InRbSe4Si [I-4] / HSE06 / theoretical direct band gap: 2.99 eV
O15Sr5Ta4 [P-3c1] / HSE06 / theoretical direct band gap: 5.05 eV / theoretical Eg^SOC: 4.92 eV / D_calc: 7.27 g/cm³ / energy relative to competing phases: -1 meV per atom [measured: O15Sr5Ta4 (P-3m1): band gap = 4.75 eV (powder), band gap = 4.51 eV (powder, optical absorption)]
BaF4Fe [Cmc21] / PBE / theoretical direct band gap: 0.54 eV
BLaN2 [R-3c] / r2SCAN+rVV10 / theoretical direct band gap: 2.40 eV
AlInNa2Se4 [I-4] / HSE06 / theoretical direct band gap: 2.94 eV
O5Pb2W [I4mm] / PBE / theoretical direct band gap: 3.07 eV [measured: O5Pb2W (C2/c): band gap = 3.4 eV (powder, UV/Vis reflectance edge)]
CrO3Th [Pnma] / r2SCAN+U / theoretical direct band gap: 2.35 eV
AgRhF4 [Cmmm] / HSE06 / theoretical direct band gap: 2.77 eV
sodium thiophosphate [P-43m] / HSE06 / theoretical direct band gap: 4.50 eV / D_calc: 1.20 g/cm³ [measured: Na3PS4 (P-421c): band gap = 4.05 eV (powder, UV-vis diffuse reflectance); Na3PS4 (cubic, I-43m): density = 2.2 g/cm³ (approximate value)]
C2NaPtRb [P-3m1] / HSE06 / theoretical direct band gap: 1.08 eV
bismuth oxyfluoride [P-62m] / HSE06 / theoretical direct band gap: 2.05 eV [measured: BiOF (P4/nmm): band gap = 3.4 eV]
Be2FO4P [C2/c] / HSE06 / theoretical direct band gap: 8.16 eV
chromium trioxide [C2/m] / HSE06 / theoretical direct band gap: 2.64 eV [measured: CrO3 (Ama2): optical gap = 2.0 eV (crystalline)]
NaLu2HF6 [C2] / HSE06 / theoretical direct band gap: 6.79 eV / D_calc: 6.37 g/cm³ / energy relative to competing phases: 36 meV per atom
niobium tetrafluoride [Immm] / r2SCAN+rVV10 / theoretical direct band gap: 1.60 eV
AsLu2O8Ta [P2/c] / HSE06 / theoretical direct band gap: 5.76 eV